Simulation summary

## orthorhombic K<sub>2</sub>SrO<sub>2</sub> (Pbcn, orthorhombic)
HSE06 results
computed VBM–CBM gap: 3.25 eV

## triclinic LiZn<sub>5</sub>V<sub>5</sub>O<sub>17</sub>(SO<sub>4</sub>) (P1, triclinic)
r²SCANh results
computed VBM–CBM gap: 3.75 eV

## BiSBr (P-3m1)
HSE06 results
computed VBM–CBM gap: 1.85 eV
experiment: BiSBr (SbSI type, Pnma): band gap = 1.88 eV

## triclinic Sb<sub>20</sub>S<sub>3</sub>F<sub>54</sub> (P1, triclinic)
HSE06 results
computed VBM–CBM gap: 4.04 eV

## cubic AgAl<sub>5</sub>Se<sub>4</sub>S<sub>4</sub> (F-43m, cubic)
HSE06 results
computed VBM–CBM gap: 2.62 eV

## rhombohedral NaTlSr<sub>3</sub>O<sub>4</sub> (R-3m, rhombohedral)
r²SCAN+rVV10 results
computed VBM–CBM gap: 2.40 eV

## SnGeSe4 (I-4), start: r²SCAN
GW (G0W0@r²SCAN) results
computed VBM–CBM gap: 2.53 eV

## tetragonal Cr<sub>2</sub>Ge<sub>3</sub>O<sub>12</sub> (I-4, tetragonal)
r²SCAN+rVV10 results
computed VBM–CBM gap: 2.98 eV

## Ba4Al6O12(O2) (Cmc21)
DD-r²SCANH with spin-orbit coupling results
computed VBM–CBM gap: 5.14 eV

## trigonal Bi<sub>3</sub>Ga<sub>2</sub>IrO<sub>9</sub> (P-3, trigonal)
HSE06+D3 results
computed VBM–CBM gap: 1.87 eV

## cubic Fe<sub>7</sub>Pt (Im-3m, cubic)
r²SCAN results
computed VBM–CBM gap: 0.00 eV

## monoclinic YbAlV<sub>2</sub>O<sub>8</sub> (C2/m, monoclinic)
HSE06 results
computed VBM–CBM gap: 4.20 eV

## orthorhombic LaI<sub>2</sub>Br (Cmcm, orthorhombic)
r²SCAN+rVV10 results
computed VBM–CBM gap: 2.73 eV

## VBO4 (I-4)
r²SCAN results
computed VBM–CBM gap: 3.31 eV

## monoclinic KBi<sub>2</sub> (P2<sub>1</sub>/m, monoclinic)
r²SCAN+rVV10 results
computed VBM–CBM gap: 0.00 eV
experiment: KBi2 (Fd-3m): band gap = 0 eV (a metal, no gap)

## monoclinic Li<sub>60</sub>AgNb<sub>11</sub>O<sub>60</sub> (P2/m, monoclinic)
r²SCAN results
computed VBM–CBM gap: 1.08 eV

## LiCuSiS3 (Cc)
HSE06 results
computed VBM–CBM gap: 3.15 eV

## cubic Cs<sub>4</sub>Na<sub>2</sub>Gd<sub>2</sub>H<sub>3</sub>F<sub>9</sub> (Pm-3m, cubic)
HSE06 results
computed VBM–CBM gap: 4.51 eV

## Li3VO4 (I-42m)
GGA-PBEsol results
computed VBM–CBM gap: 4.06 eV
experiment: Li3VO4 (Pmn21): optical gap = 3.87 eV (single crystal, UV-visible transmission edge)

## ullmannite-type BiIrSe
HSE06 results
computed VBM–CBM gap: 1.21 eV

## Mg2FeRu3Os2Si8 (P-1)
r²SCAN+rVV10 results
computed VBM–CBM gap: 0.31 eV

## rhombohedral KNbO<sub>2</sub> (R3m, rhombohedral)
HSE06 results
computed VBM–CBM gap: 2.00 eV

## AgCdSCl (P-4m2)
HSE06+D3 results
computed VBM–CBM gap: 1.39 eV

## SiC (Pnnm)
DD-RSH-CAM results
computed VBM–CBM gap: 3.52 eV
experiment: SiC (4H, P63mc): band gap = 3.2 eV (298 K)